DFT results

When BiOBr (space group #62) is calculated with HSE06@PBE, the theoretical band gap E_g is 3.61 eV. Measurements on BiOBr (P4/nmm) find a band gap of 2.65 eV (powder, diffuse-reflectance absorption edge).

We ran GW (G₀W₀@PBE) on cubic PbTiO3 (space group #221) and found that its theoretical band gap E_g is 2.83 eV.